DFT results

YPd3Al2 in P6/mmm
functional: PET-OMat-S (machine-learned potential)
remark: without LO-TO splitting
top zone-centre optical mode: 344 cm⁻¹

Co4Al3Ge in P4/mmm, -3% biaxial strain in the (001) plane
functional: PBEsol
remark: without LO-TO splitting
top zone-centre optical mode: 395 cm⁻¹

Sc4CNO2 in I4/mmm
functional: PBEsol
remark: without LO-TO splitting
top zone-centre optical mode: 562 cm⁻¹

rhombohedral MoS2, at 2 GPa
functional: vdW-DF-cx
remark: without LO-TO splitting
top zone-centre optical mode: 466 cm⁻¹
expt.: MoS2 (P63/mmc) at ambient pressure: highest zone-centre phonon = 470 cm⁻¹ (300 K, infrared reflectivity)

Al2MoVN4 in P3m1
functional: PBEsol
remark: without LO-TO splitting
top zone-centre optical mode: 736 cm⁻¹

CdSe in Fm-3m, +2.4% biaxial strain in the (110) plane, other dimensions held
functional: PBEsol
remark: without LO-TO splitting
top zone-centre optical mode: 84 cm⁻¹
expt.: unstrained CdSe (P63mc): zone-centre TO phonon = 20.6 meV, or 166 cm⁻¹ (300 K)

TiSe2Br2 in C2/m
functional: HSE06+D3
remark: without LO-TO splitting
top zone-centre optical mode: 361 cm⁻¹

VO in P4/nmm
functional: r2SCAN
remark: without LO-TO splitting
top zone-centre optical mode: 504 cm⁻¹